First-principles data

| crystal | space group | case | experiment | method | remark | result |
|---|---|---|---|---|---|---|
| MgTiGa2 | P4/mmm | tin-for-magnesium substitution (Sn_{Mg}), 1 out of 8 | - | MS-B86bl | doubtful: it includes the strain energy of another functional's geometry | substitution energy E_sub 0.62 eV |
| Ni2InSn2 | Pmmn | - | - | PBEsol | without LO-TO splitting | maximum zone-center phonon frequency (no LO-TO splitting) 200 cm⁻¹ |
| ordered WSe0.5Te1.5 | Pm | two-dimensional crystal, N = 2 layers | - | rVV10 | doubtful | work function φ 4.47 eV |
| scandium thiophosphate | - | lead-for-scandium substitution (Pb_{Sc}) in a sheet, 1 out of 6 | - | PBEsol | - | calculated widest DOS gap near the Fermi level EF 1.632 eV; calculated energy of the lowest unoccupied state relative to the highest occupied state 0.046 eV |
| MnRhSi | Pnma | nickel-for-rhodium substitution (Ni_{Rh}), x_Ni = 12.5% | - | r²SCAN | - | mean density of states in a window of roughly ±0.4 eV centred on EF 0.340 states/eV per atom; spin polarization P close to the Fermi level -32.48 %; net spin magnetisation per cell 29.84 Bohr magnetons; largest atomic spin magnetic moment 3.716 Bohr magnetons |
| LaIn6 | P4/nbm | (101) surface, 7.8 Å film | - | MS-PBEl | doubtful: it includes the strain energy of another functional's geometry | surface energy γ 0.59 J/m2 |
| Np2Rh2In | P4/mbm | (100) surface, 3.7 Å film | - | HSE06 | doubtful: it includes the strain energy of another functional's geometry | surface energy γ 1.00 J/m2 |
| IrBiS | Pca21 | - | IrBiS (P213): highest zone-centre phonon 328.8 cm⁻¹ (single crystal, 295 K, Raman) | SevenNet-l3i5+D3(BJ) (machine-learned potential) | without LO-TO splitting | maximum zone-center phonon frequency (no LO-TO splitting) 328 cm⁻¹ |